| Formula | Symmetry | Case | measured | Functional | Remark | Result |
|---|---|---|---|---|---|---|
| C2SiZr | P3m1, #156 | - | - | r2SCAN | doubtful: it includes the strain energy of another functional's geometry | E_form -0.16 eV per atom |
| half-Heusler HfNiSn | - | - | - | PBE | - | frequency of the lowest Γ-point optical mode (negative values denote imaginary frequencies) 164.7 1/cm |
| NiAs-type AsTi | - | - | - | PBEsol | - | computed band gap Eg 0.00 eV |
| Cl3Cs2I3Pb2 | Pmmm, #47 | - | - | PET-OMAD-S+D3(BJ) (machine-learned potential) | - | frequency of the lowest Γ-point optical mode (negative values denote imaginary frequencies) -40.59 1/cm |
| C3GeTa4 | P-43m, #215 | on the lattice of Ti4GeC3 | - | PET-OMAD-S (machine-learned potential) | - | polycrystalline shear modulus in the Voigt-Reuss-Hill approximation 20.69 GPa; isotropic Young's modulus in the Voigt–Reuss–Hill (VRH) scheme 60.29 GPa; c11 318.8 GPa; c12 193.7 GPa; c44 7.64 GPa; Poisson's ratio (Voigt–Reuss–Hill average) 0.457 |
| Ba2O6TiZr | Pmm2, #25 | at 6 GPa | - | PBE | - | computed minimum direct band gap 2.753 eV |
| Ge2Pd2Sr | I4/mmm, #139 | - | a = 4.409, c = 10.127 Å (X-ray diffraction) | PBEsol | - | volumetric mass density 7.605 g/cm³; ⟨dNN⟩ 2.677 Å; length of lattice vector a 4.360 Å; unit-cell parameter c 10.24 Å; avg. NN distance at the Pd site (4 neighbors) 2.507 Å |
| Br6Cs2Sn | Fm-3m, #225 | on the lattice of Cs2SnI6 | - | PBE | - | me* 0.70 mₑ |
| vacancy-ordered double perovskite Cl6Cs2Sn | Fm-3m, #225 | -3% biaxial strain in the (110) plane | unstrained Cl6Cs2Sn (vacancy-ordered double perovskite, Fm-3m): band gap 3.9 eV | HSE06@PBE | - | computed minimum direct band gap 3.883 eV |
| MgNaP | P63mc, #186 | +2.25% biaxial strain in the (0001) plane, other dimensions held | - | LDA | doubtful | average high-frequency dielectric constant 7.618; directionally averaged long-wavelength refractive index 2.760 |
| Fe | Fm-3m, #225 | +3% biaxial strain in the (110) plane | unstrained Fe (γ (fcc), Fm-3m): ordered moment 0.7 μB (for Fe, approximate, metastable γ-Fe at low temperature) | PBE | - | DOS within ~0.2 eV of EF 1.559 states/eV per atom; average Fermi velocity 3.513 10⁵ m/s; spin polarization near the Fermi level 23.52 %; largest single-site spin moment (m_max) 1.156 Bohr magnetons |
| Si4TaTi | F222, #22 | -2% biaxial strain in the (010) plane | - | PET-OMat-S (machine-learned potential) | - | E(ε) − E(0) 16.29 meV per atom; average of the two in-plane principal stresses (tension taken as positive) -9.378 GPa |
| I6K3Mo | Fm-3m, #225 | - | - | r2SCAN | - | average volume per atom 45.3 A^3/atom |
| zinc-blende BiIn | - | -2.4% biaxial strain in the (110) plane | unstrained BiIn (P4/nmm): volume 29.88 Å³/atom (diffraction) | PET-OMat-S (machine-learned potential) | - | average volume per atom 39.3 A^3/atom |
| GeSiTiZr | Pmmm, #47 | - | - | PET-OMAD-S (machine-learned potential) | - | average volume per atom 16.5 A^3/atom |
| MoO6Re | P4mm, #99 | - | - | PET-OMAD-S (machine-learned potential) | - | c44 67.32 GPa; Poisson's ratio (Voigt–Reuss–Hill average) 0.288; polycrystalline longitudinal sound velocity 7.942 km/s; speed of sound (shear waves, polycrystal) 4.332 km/s; Debye temperature from elastic constants 605.7 K |